* Pt2Au in I4/mmm: MACE-MPA-0 (machine-learned potential) V/N 16.5 Å³/atom
* nickel disulfide (NiS2) in Pnnm: PBEsol V/N 14.4 Å³/atom [measured: NiS2 (Pa-3): volume = 15.24 Å³/atom (135 K, diffraction)]
* molybdenum vanadium sulfide (MoVS4) in C2/m: r²SCAN+D3(BJ) V/N 17.4 Å³/atom
* Sc4Pt2CuZn intermetallic in R-3m: PBEsol V/N 17.2 Å³/atom
* Cd4LaZn intermetallic in Pmma: r2SCAN V/N 23.2 Å³/atom
* Ca4H2F2Br3Cl in Fmm2: SevenNet-0+D3(BJ) (machine-learned potential) (remark: doubtful: it relaxed to a cell whose proportions differ from the given one's by over 8%) V/N 18.5 Å³/atom
* BaSrMgPd intermetallic in R3m: AM05 V/N 36.3 Å³/atom
* AsTe2 in P-3m1: r2SCAN V/N 28.0 Å³/atom
* TiCoCu2 intermetallic in P4/mmm: HSE06 V/N 12.2 Å³/atom
* manganese silicide (Mn3Si2) in R-3m: r2SCAN V/N 13.8 Å³/atom
* ruthenium carbide (RuC2) in Pmmn: r2SCAN V/N 9.6 Å³/atom
* Ac4O4BrCl3 in I4mm: r2SCAN V/N 22.1 Å³/atom
* Sc5SiSe2S2 in C2/m: HSE12s V/N 19.2 Å³/atom
* Bi2SSe2 in Pnma: PET-MAD-S 1.6 (machine-learned potential) V/N 28.2 Å³/atom
* Ba3MgCd3Au4 in Cm: SevenNet-0 (machine-learned potential) V/N 28.3 Å³/atom
* Ru2AlGa3 in C2: PET-OMat-S+D3(BJ) (machine-learned potential) V/N 13.9 Å³/atom
* MgZnS2 in I-42d: PBEsol V/N 20.8 Å³/atom
* BaIrAl4 intermetallic in Pmma: r2SCAN V/N 21.6 Å³/atom
* Y4CN in Imma: PBEsol V/N 21.1 Å³/atom
* TiTa2Nb3Ge3 in R3: PET-OMat-S (machine-learned potential) V/N 18.3 Å³/atom
* TiCrAl4Ga2 in P4/mmm: PBEsol V/N 14.8 Å³/atom
* In4S3Se3 in C2: PET-MAD-S 1.6 (machine-learned potential) V/N 24.0 Å³/atom
* Ga5As3Sb2 in I-4m2: r2SCAN V/N 25.1 Å³/atom
* Zr4MoGa3 in I4/mcm: MACE-MPA-0 (machine-learned potential) V/N 18.8 Å³/atom